Computed values

HSE06 run on Pd7BiTe2 (I4/mmm, tetragonal) finished: DOS within ~0.2 eV of E_F = 0.336 states/eV per atom
r²SCAN run on M'-YbTaO4 finished: atomic volume = 11.8 Å³/atom; vs expt.: volume 11.96 Å³/atom (diffraction)
HSE06 run on Fe2Si (P-62m, hexagonal), (10-10) surface plane, thickness t = 5.6 Å finished: theoretical band-gap energy = 0.00 eV
rMS-RPBEl run on Co3NiMn4 (Im-3m, cubic) finished: magnetization M = 2.15 μB per atom
WC run on Fe6Co2PdNi3 (P2/m, monoclinic), cobalt-site ruthenium (RuCo), 1 out of 4 finished: DOS within ~0.4 eV of E_F = 1.014 states/eV per atom, degree of spin polarisation around E_F = -25.76 %, net spin magnetization integrated over the cell = 39.56 μB, largest atomic spin magnetic moment = 2.616 μB
rVV10 run on BiSbSe2Te (P21/m, monoclinic), two-dimensional crystal, N = 2 layers finished: cleavage energy E_cl = 0.43 J m-2
GGA-PBEsol run on Sc2InAl2N5 (Imm2) finished: atomic volume = 10.4 Å³/atom
MACE-MPA-0 (machine-learned potential) run on La2FeGe4 (Amm2, orthorhombic), neutral missing germanium atom (VGe) (site 4 of 4), 35-atom host supercell, chemical potentials taken from the elemental phases finished: defect formation enthalpy ΔH_f = 1.70 eV
MACE-MPA-0 (machine-learned potential) run on RbSO2H (C2/m, monoclinic), neutral missing rubidium atom (VRb) (5-fold site), 40-atom host supercell, chemical potentials taken from the elemental phases finished: defect formation enthalpy ΔH_f = 3.34 eV
GGA-PBEsol run on HfRhPdSn (F-43m, cubic), (110) surface plane, thickness t = 4.6 Å finished: DOS within ~0.2 eV of E_F = 0.807 states/eV per atom
MACE-MPA-0 (machine-learned potential) run on RhCoNiAl3 (P3m1, trigonal) finished: elastic constant C44 = 66.67 GPa, VRH Poisson's ratio = 0.313
MS-PBEl run on AgHg2InS4 (Cm, monoclinic), (010) surface plane, thickness t = 4.1 Å (remark: doubtful: it includes the strain energy of another functional's geometry) finished: specific surface energy = 0.10 J m-2
HISS run on Ti2Co3Ge (P63/mmc, hexagonal) finished: DOS within ~0.4 eV of E_F = 0.539 states/eV per atom
r²SCAN run on AgIn4 (I4/mmm, tetragonal), (110) surface plane, thickness t = 4.6 Å finished: avg. NN distance r_NN = 3.016 Å, z_max − z_min of the slab's atomic positions = 2.615 Å, shortest nearest-neighbor distance = 2.867 Å
r²SCAN run on ordered In0.25Ga0.75P0.25As0.75 (P1, triclinic) finished: formation energy per atom = -0.42 eV/atom
PET-MAD-S 1.6 (machine-learned potential) run on ordered Mo1.5W1.5Al4 (Amm2, orthorhombic) (remark: doubtful: the cell and its end members may not have kept one structure) finished: alloy formation enthalpy from the I4/mmm parent compounds W3Al4 and Mo3Al4 = 0.072 meV atom⁻¹
r²SCAN run on IrGaS (Pmn21, orthorhombic), neutral missing gallium atom (VGa), 24-atom simulation cell (remark: doubtful: the result may have an error that comes from the set-up or the analysis) finished: average outward displacement of the defect's nearest neighbors = 0.009 Å
LDA run on RbHgBiBr6 (P312) finished: theoretical E_g (direct) = 2.402 eV
LDA run on HfTiNi4 (F-43m) finished: DOS within ~0.4 eV of E_F = 1.111 states/eV per atom
HSE06 run on CaPdCuGa (R3m, rhombohedral), (11-20) surface plane, thickness t = 17.1 Å finished: E_vac − E_F = 3.79 eV
MS-PBEl run on ScPd (Cmcm, orthorhombic), (010) surface plane, thickness t = 9.8 Å finished: theoretical band-gap energy = 0.00 eV; vs expt.: bulk ScPd (CsCl type, Pm-3m): band gap 0 eV (a metal, no gap)
r²SCAN run on Ca3Sn (P63/m, hexagonal) finished: DOS within ~0.4 eV of E_F = 0.384 states/eV per atom
LDA run on Tl2Cr2PbO8 (R-3m, rhombohedral), chromium-site cobalt (CoCr), 1 out of 4 finished: theoretical widest gap in the density of states around E_F = 0.208 eV, theoretical HOMO-LUMO gap = 0.000 eV
SOGGA run on Mg3Y3CuSi2 (P-62m, hexagonal), (10-10) surface plane, thickness t = 18.5 Å finished: DOS within ~0.2 eV of E_F = 0.439 states/eV per atom